Within LDA, trigonal Hf7O30W6 (P3, no. 143) is found to have a V/N of 13.4 Å3/atom.
Within PBEsol, PdSnTeSe3 (P21) (-2% uniaxial strain along [010]) is found to have a V/N of 24.7 Å3/atom.
Within HSE06, wurtzite-derived Mg2N3Sb is found to have a V/N of 13.4 Å3/atom.
Within PBEsol, orthorhombic Ag3Co3Mo2 (Amm2, no. 38) (uniaxial strain ∥ [010]: +1.5%) is found to have a V/N of 14.1 Å3/atom.
As measured, unstrained C7H9NO2S (P1) has a volume of 10.14 Å³/atom (295 K, diffraction). triclinic C7H9NO2S (P1, no. 1) ((100)-plane biaxial strain: +0.75%) was studied in rVV10 (remark: doubtful: the cell isn't fully relaxed), where its V/N equals 9.6 Å3/atom.
Within r2SCAN, tetragonal Al3NiRu2 (P4/mmm, no. 123) is found to have a V/N of 12.8 Å3/atom.
Within MACE-MPA-0 (machine-learned potential), rhombohedral CoRuSi4 (R-3m, no. 166) is found to have a V/N of 14.0 Å3/atom.
Within HSE06, YScTi2V2Ir4 (C222) (-4.5% biaxial strain in the (001) plane) is found to have a V/N of 17.3 Å3/atom.
Within PBEsol, rhombohedral AgCS3 (R-3c, no. 167) is found to have a V/N of 18.3 Å3/atom.
Within BEEF-vdW, hexagonal Rh2RuSn3U3 (P-6, no. 174) ((0001)-plane biaxial strain: +0.5%) is found to have a V/N of 21.6 Å3/atom.
Within r2SCAN, InZnBi (Cm) (remark: doubtful: it relaxed to a cell whose proportions differ from the given one's by over 8%) is found to have a V/N of 25.8 Å3/atom.
hexagonal Ca2CuP2Pd (P-6m2, no. 187) ((0001)-plane biaxial strain: +2%) was studied in PET-OMAD-S (machine-learned potential), where its V/N equals 19.2 Å3/atom.
Within TM, cubic FeGaIrPd (F-43m, no. 216) is found to have a V/N of 13.7 Å3/atom.
In the lab, unstrained CdS (P63mc) shows a volume of 25.12 Å³/atom (diffraction). Within mBEEF, greenockite (cadmium sulfide) (uniaxial strain ∥ [1-100]: +0.5%) is found to have a V/N of 25.9 Å3/atom.
orthorhombic Co4MnPt (Cmmm, no. 65) was studied in PBEsol, where its V/N equals 11.6 Å3/atom.
Within PET-MAD-S 1.6 (machine-learned potential), monoclinic MoO6Sr3 (C2/m, no. 12) (uniaxial strain ∥ [010]: -0.75%) is found to have a V/N of 14.7 Å3/atom.
Within MS2, TaAl8 (I4/mmm) is found to have a V/N of 16.2 Å3/atom.
Within PET-OMat-S (machine-learned potential), trigonal Co2RuSi5Ti (P3m1, no. 156) is found to have a V/N of 14.2 Å3/atom.
Within PBEsol, rhombohedral AcBiCd2O6 (R3, no. 146) (ordered, space group R3, 62% unlike pairs) is found to have a V/N of 14.8 Å3/atom.
SrAu2BiF8 (P-1) was studied in PBEsol, where its V/N equals 16.1 Å3/atom.
monoclinic PtTe4V (P2/m, no. 10) was studied in rev-vdW-DF2, where its V/N equals 25.8 Å3/atom.
As measured, Ca2MgSi2O7 (P-421m) has a volume of 12.81 Å³/atom (300 K, diffraction). Within r2SCAN, Ca2MgSi2O7 (P-421m) is found to have a V/N of 12.7 Å3/atom.
Within BEEF-vdW, SiBi4Te7 (P-3m1) (at 4 GPa) is found to have a V/N of 31.5 Å3/atom.
Within r2SCAN, rhombohedral Hf4LaO14Y3 (R-3m, no. 166) ((0001)-plane biaxial strain: -0.5%) is found to have a V/N of 13.1 Å3/atom.